First-principles data

Formula  Symmetry  System  experiment  Method  Remark  Result
alpha-alane (aluminum hydride)  -  uniaxially strained by +2% along [0001]  -  DFT (r2SCAN)  -  energy relative to the unstrained cell 0.870 meV/atom; uniaxial stress, positive in tension 2.369 GPa
GeSi3O8  Immm  +3% biaxial strain in (010), no Poisson relaxation  -  optB88-vdW  -  electron effective mass 0.36 electron masses
LiCdN  P21/c  -  -  DFT (PBEsol)  -  formation energy 0.01 eV per atom
Ir7Ni  C2/m  -  -  PET-OMat-S (machine-learned potential)  -  lowest optical phonon at the zone centre (negative if imaginary) 86.47 cm⁻¹
CdMgSSe  P3m1  +1.5% isotropic strain within the (0001) plane  -  HSE06@PBE  -  calculated band gap 2.41 eV
BaSrZr2O6  Amm2  +1.5% isotropic strain within the (010) plane  -  DFT (PBE)  doubtful  energy relative to the unstrained cell 5.227 meV/atom
GaAlNP  P3m1  uniaxially strained by -2% along [11-20]  -  DFT (PBE)  doubtful: the cell isn't fully relaxed  volume 15.9 Å³ per atom
scandium aluminate (ScAlO3)  Imma  at the lattice parameters of LuAlO3  -  DFT (PBEsol)  -  calculated band gap 3.25 eV
FePt3  P4/mmm  uniaxially strained by -0.8% along [001]  -  SevenNet-0 (machine-learned potential)  -  energy relative to the unstrained cell 0.278 meV/atom; uniaxial stress, positive in tension -0.753 GPa
GeSiC2  R3m  pressurized to 3 GPa  -  GFN1-xTB (tight binding)  -  volume 12.5 Å³ per atom
MoVS4  P-6m2  -  -  PBE+D3(BJ)  -  density of states within about 0.2 eV of the Fermi level 0.306 states/eV per atom; spin polarisation near the Fermi level -37.65 %; largest spin moment on one atom 0.708 μB
CoPd3Ni2  C2/m  uniaxially strained by -3% along [001]  -  DFT (PBEsol)  -  density of states within about 0.2 eV of the Fermi level 1.230 states/eV per atom; spin polarisation near the Fermi level -75.35 %; largest spin moment on one atom 1.907 μB
beta-tin Si  I41/amd  -  Si (Fd-3m): volume 20.02 Å³/atom (298 K, diffraction)  GFN1-xTB (tight binding)  -  volume 16.8 Å³ per atom
ThZr2O6  C2/m  -  -  MACE-MPA-0 (machine-learned potential)  -  volume 15.2 Å³ per atom
Mo2SeS3  -  2D sheet, biaxial in-plane strain ε = -0.8%  -  DFT (PBEsol)  -  electron affinity 4.09 eV
ScIn2AlO6  R3  -  -  MACE-MPA-0 (machine-learned potential)  -  formation energy -2.52 eV per atom
CSi2O6  C222  -  -  DFT (PBE)  -  electron effective mass 1.27 electron masses
Hg4Te2SeS  Cm  -  -  DFT (PBEsol)  -  mean distance from the Hg site to its first shell of neighbours 3.620 Å
Mo2Pt3  P-3m1  -  -  MACE-MPA-0 (machine-learned potential)  -  volume 15.9 Å³ per atom
In2GaN3  P-3m1  +2.25% isotropic strain within the (10-10) plane  -  GW (G0W0 from PBEsol)  -  calculated band gap 1.01 eV
Lu2GaAlO6  C2/m  -  -  DFT (LDA)  -  lowest optical phonon at the zone centre (negative if imaginary) -134.5 cm⁻¹
SnWTe4  P3m1  -  -  DFT (r2SCAN)  -  density of states within about 0.2 eV of the Fermi level 0.467 states/eV per atom
AuB3P3  Pm  -  -  rSCAN  -  density of states within about 0.2 eV of the Fermi level 0.154 states/eV per atom
ScBPAs  R3m  -  -  DFT (PBEsol)  without LO-TO splitting  highest zone-center phonon 614 cm⁻¹